We ran MACE-MPA-0 (machine-learned potential) on VCrB7C [Pm] (+1.5% biaxial strain in the (001) plane) and found that its energy relative to the unstrained cell is 5.781 meV/atom and its mean in-plane stress, positive in tension is 7.957 GPa.
When Ni is calculated with PBEsol, the volume is 10 Å³ per atom. In experiments on it, the volume is 10.94 Å³/atom (293 K, diffraction).
We ran r²SCAN on H$_{2}$PbRu$_{2}$As$_{2}$O$_{10}$ [C2/m] (remark: not the ground state) and found that its net magnetic moment is 0.1 μB per atom.
We ran PBE on Re$_{3}$VNb$_{2}$Ge$_{3}$ [Ima2] and found that its volume is 16 Å³ per atom.
We ran HSE06@PBE on ZnSiO$_{3}$ [Ibam] (ε_[010] = -1%, uniaxial) and found that its calculated band gap is 5.4 eV.
We ran PBE+U on MgCuO2 [P3m1] (P3m1 order with 38% unlike pairs) (remark: doubtful: it includes the strain energy of another functional's geometry) and found that its energy relative to the P3m1 order with 25% unlike pairs is -156.5 meV/atom.
We ran PBEsol on Nb$_{3}$HfGe$_{4}$ [Pmmn] and found that its formation energy is -0.4 eV per atom.
We ran PBEsol on YSc2GaN4 [R-3m] and found that its mean electron effective mass is 0.30 electron masses.
We ran PET-MAD-S 1.6 (machine-learned potential) on ordered AlAs$_{0.5}$P$_{0.5}$ [P2$_{1}$/m] and found that its formation energy is -0.4 eV per atom.
When AlGa$_{3}$In$_{2}$As$_{6}$ [Cm] (ε_[100] = -1%, uniaxial) is calculated with PBEsol, the lattice constant a is 13.49 Å, the lattice constant b is 4.109 Å, the lattice constant c is 11.65 Å, the density is 5.199 g/cm³, the mean distance to the nearest neighbour is 2.470 Å and the shortest distance from As to its first shell of neighbours is 2.422 Å.
When NbMgO$_{3}$ [Pm$\bar{3}$m] is calculated with PBEsol, the volume is 12 Å³ per atom.
We ran PBE on Ti$_{2}$ZrPb$_{3}$S$_{9}$ [P$\bar{3}$m1] and found that its formation energy is -0.8 eV per atom.